DFT results

* Cu$_{2}$GaO$_{4}$Sc in P$\bar{3}$m1, #164: mBJ theoretical band gap 1.44 eV
* Ag$_{4}$Cu$_{2}$GaSi in R$\bar{3}$m, #166: SevenNet-l3i5 (machine-learned potential) volume 15.9 Å³ per atom
* rock salt thulium monoarsenide: r2SCAN+D4 density of states N(E) averaged over approximately E$_{F}$ ± 0.2 eV 2.522 states/eV per atom, mean carrier speed at the Fermi energy 1.209 10⁵ m/s, spin polarization P close to the Fermi level -90.05 %, largest atomic spin magnetic moment 1.632 μB
* Ba$_{3}$H$_{7}$Re in P6$_{3}$/mmc, #194, on the lattice of Sr3ReH7: PBE0@PBE theoretical band gap 1.93 eV
* ordered Ga$_{0.75}$Al$_{0.25}$As in Cm, #8, +1.5% uniaxial strain along [001]: PBEsol distance from gallium to the furthest atom in its first coordination sphere 2.481 angstrom, average transverse strain -0.421 %
* Al$_{2}$O$_{5}$Si in C2/c, #15: optB88-vdW (remark: doubtful: it includes the strain energy of another functional's geometry) formation energy per atom -3.11 eV atom⁻¹; vs lab value: Al2O5Si (sillimanite, Pnma): formation enthalpy -2586.1 kJ/mol, or -3.3504 eV/atom (298 K, assessed for consistency with phase equilibria)
* ordered Ca$_{0.5}$Sr$_{0.5}$SnO$_{3}$ in P4/mmm, #123, at 4 GPa: HSE06@PBE theoretical E$_{g}$ (direct) 3.759 eV
* CdO$_{2}$Sn in P4mm, #99: PBE+D3(BJ) theoretical E$_{g}$ (direct) 1.044 eV
* Al$_{2}$AsB$_{3}$N$_{4}$ in Cm, #8, at 4.5 GPa: LDA volume 10.4 Å³ per atom
* ordered Ga$_{0.75}$Al$_{0.25}$N in Cm, #8, +1.5% uniaxial strain along [001]: PBEsol distance from gallium to the furthest atom in its first coordination sphere 1.966 angstrom, average transverse strain -0.357 %
* HfO$_{2}$S$_{3}$SeZr, 2D sheet, +2% biaxial strain in its plane: PBE theoretical band gap 1.53 eV
* VSi$_{2}$ (vanadium disilicide) in I4/mmm, #139: optB88-vdW density of states N(E) averaged over approximately E$_{F}$ ± 0.2 eV 0.424 states/eV per atom, mean carrier speed at the Fermi energy 4.895 10⁵ m/s
* Bi$_{4}$GeTe$_{7}$ in P$\bar{3}$m1, #164, +3% biaxial strain in the (0001) plane, other dimensions held: rev-vdW-DF2 theoretical E$_{g}$ (direct) 0.350 eV; vs lab value: unstrained Bi4GeTe7 (P-3m1): band gap 0.21 eV (electrical resistivity)
* AgGaS2 in Ama2: PBEsol ρ$_{calc}$ 4.683 g/cm^3, nearest-neighbor distance averaged over all atoms 2.328 angstrom, lattice constant a 7.915 angstrom, unit-cell parameter b 7.984 angstrom, unit-cell edge length c 10.85 angstrom, average nearest-neighbor distance at the 4-coordinate S site 2.411 angstrom; vs lab value: AgGaS2 (I-42d): density 4.58 g/cm³
* orthorhombic NiGe in Pnma, +1.6% biaxial strain in the (001) plane, other dimensions held: PBE nearest-neighbor distance averaged over all atoms 2.371 angstrom, minimum first-shell distance around Ni 2.371 angstrom, distance from nickel to the furthest atom in its first coordination sphere 2.837 angstrom
* Mo$_{2}$S$_{2}$Sb in P2$_{1}$/m, #11, -2% uniaxial strain along [001]: PET-OMAD-S (machine-learned potential) volume 18.2 Å³ per atom; vs lab value: unstrained Mo2S2Sb (P21/m): volume 18.68 Å³/atom (diffraction)